PBE+U gives NaSbV2O6 [P4mm] a net spin moment of 0.00 μ_B/atom. HSE06 gives Cs2LaYZn2Te6 [C2/m] a calculated minimum vertical band gap of 2.288 eV. LDA+SOC gives KSnP [P63mc] a calculated E_gap of 0.66 eV. In experiments on unstrained HfO2 (monoclinic, P21/c), the smallest direct gap is 5.61 eV (powder, 300 K, diffuse reflectance). HSE06 gives monoclinic HfO2 [P21/c] (-4.5% biaxial strain in the (010) plane) a calculated minimum vertical band gap of 5.905 eV. MACE-MPA-0+D3(BJ) (machine-learned potential) predicts that ordered Ta0.25Nb0.75P [Pmm2] has a mean atomic volume of 15.1 Å^3/atom. PET-OMat-S (machine-learned potential) predicts that CrAuO2 [R-3m] (at 10 GPa) has a mean atomic volume of 11.9 Å^3/atom. r2SCAN+D3(BJ) gives LuCu2InO4 [P-3m1] a C33 of 342.9 GPa, a C44 of 15.50 GPa, a ν_VRH of 0.375, a longitudinal sound velocity vl (polycrystalline) of 5.173 km s⁻¹, a S-wave velocity of the polycrystalline material of 2.313 km s⁻¹ and a θD from the mean sound velocity of 322.7 K. PBEsol predicts that InAl2As3 [P3m1] (at the lattice parameters of InAl2Sb3) has a bulk modulus B0 of 18 GPa. Experiment gives Ru (P63/mmc) a shear modulus of 172.6 GPa. Experiment gives Ru (hcp, P63/mmc) a Young's modulus of 422 GPa, a Poisson's ratio of 0.251, a longitudinal speed of sound of 6530 m/s (293 K) and a transverse speed of sound of 3740 m/s. PET-OMat-S (machine-learned potential) predicts that Ru (ruthenium) [Fm-3m] has a G_VRH of 165.1 GPa, a Hill Young's modulus EH of 417.0 GPa, an E − E_hcp of 116.2 meV per atom, a ν_VRH of 0.263, a longitudinal sound velocity vl (polycrystalline) of 6.502 km s⁻¹ and a S-wave velocity of the polycrystalline material of 3.688 km s⁻¹. PBE predicts that HfTi2N3 [C2/m] (+1.5% biaxial strain in the (001) plane) has a mean atomic volume of 10.6 Å^3/atom. PET-OMat-S (machine-learned potential) predicts that Fe2CoPd2 [I4mm] has a mean atomic volume of 13.3 Å^3/atom. PW91 gives GeSc2Se2Te2 [R3m] a mean atomic volume of 29.8 Å^3/atom.